DFT results

Formula & Space group & System & Theory & Remark & Volume per atom [A^3/atom] & experiment \\
\hline
beta-Ga₂O₃ & C2/m, #12 & - & DFT-PBEsol & - & 10.7 & volume 10.44 Å³/atom (273 K, diffraction) \\
Ru₂NiSi₆ & I4/mmm, #139 & - & DFT-PBEsol & - & 14.2 & - \\
PbSn4S5 & I4/mmm & - & optB86b-vdW & - & 24.7 & - \\
Ba2SnPbO6 & Fm-3m & +1% biaxial strain in the (001) plane & DFT-PBE & - & 15.7 & - \\
Cu₂Zn₃O₅ & R3m, #160 & - & DFT-PBE & - & 12.1 & - \\
BaBeTe₂ & P3m1, #156 & - & DFT (LDA) & - & 33.8 & - \\
AsI₃ & R3̄, #148 & at 1.5 GPa & rev-vdW-DF2 & - & 34.1 & AsI3 (R-3) at ambient pressure: volume 40.19 Å³/atom (diffraction) \\
simple cubic Sn & - & - & CHGNet 0.3.0 (machine-learned potential) & - & 31.1 & Sn (I41/amd): volume 27.05 Å³/atom (diffraction) \\
beta-Si₃N₄ & - & +2.4% uniaxial strain along [0001] & MACE-MPA-0 (machine-learned potential) & - & 10.7 & unstrained Si3N4 (P63/m): volume 10.40 Å³/atom (295 K, diffraction) \\
Ti₃C₂Si MAX phase & - & -3% biaxial strain in the (0001) plane & CHGNet 0.3.0 (machine-learned potential) & - & 11.7 & unstrained Ti3C2Si (P63/mmc): volume 11.96 Å³/atom (diffraction) \\
Ti₂Nb₂CoRu₃ & Fmmm, #69 & - & PET-OMat-S (machine-learned potential) & - & 15.2 & - \\
rock-salt YSb & - & - & SCAN & - & 29.5 & volume 29.28 Å³/atom (diffraction) \\
Ti₂NbVO₈ & Pmmm, #47 & -1% biaxial strain in the (001) plane & DFT-PBE & - & 10.7 & - \\
Hf2Ta & P3m1 & - & DFT-PBEsol & - & 20.2 & - \\
La2BiFeO6 & P-6m2 & - & DFT-PBE & - & 16.3 & - \\
Te₁₁Se & C2, #5 & +1% biaxial strain in the (001) plane & DFT-PBEsol & - & 31.7 & - \\
TlHgCl₃ & Pm3̄m, #221 & - & PET-MAD-S 1.6 (machine-learned potential) & - & 29.0 & - \\
WSeS & Cm, #8 & -1% biaxial strain in the (001) plane & PET-OMAD-S+D3(BJ) (machine-learned potential) & - & 17.4 & - \\
MgCu₂ & Fd3̄m, #227 & at 15 GPa & PBE+D3 & - & 12.3 & MgCu2 (Fd-3m) at ambient pressure: volume 14.42 Å³/atom (diffraction) \\
ScInGaAlS₆ & R3, #146 & -1.5% biaxial strain in the (11-20) plane & DFT-PBE & - & 19.8 & - \\
ordered Zr₀.₅Ti₀.₅S₂ & P2/c, #13 & - & PET-OMat-S (machine-learned potential) & - & 22.6 & - \\
AlNbO₄ & P4̄m2, #115 & - & DFT-PBEsol & - & 9.8 & - \\
W₂MoS₄Se₂ & P3m1, #156 & +1% uniaxial strain along [0001] & GFN1-xTB (tight binding) & - & 17.9 & - \\
PdIr3GeSi3 & Pm & - & DFT-r2SCAN & - & 14.7 & - \\
ordered Sn₀.₅Ge₀.₅O₂ & P2₁/c, #14 & +1% biaxial strain in the (001) plane & rigid-ion Morse (force field) & - & 10.8 & - \\
wurtzite MgTe & P6₃mc, #186 & +1% uniaxial strain along [1-100] & PET-OMAD-S (machine-learned potential) & - & 33.4 & unstrained MgTe (P63mc): volume 32.42 Å³/atom (diffraction) \\
PbGe₇ & P3m1, #156 & - & DFT-PBEsol & - & 24.9 & - \\
IrCu₂Al₃ & P4/mmm, #123 & - & DFT-PBEsol & - & 13.1 & - \\
ordered Sn₀.₃₇₅Ge₀.₃₇₅Si₀.₂₅ & P3m1, #156 & -1% biaxial strain in the (11-20) plane & SevenNet-0 (machine-learned potential) & - & 27.1 & - \\
Ta2NbN3 & P-6 & -2% biaxial strain in the (10-10) plane & DFT-PBE & - & 11.2 & - \\
Rb2Ca2AsSb & P4mm & +0.5% biaxial strain in the (001) plane & DFT-PBEsol & - & 37.2 & - \\
Ni₂InSb & P2₁, #4 & - & DFT-r2SCAN & doubtful & 16.7 & - \\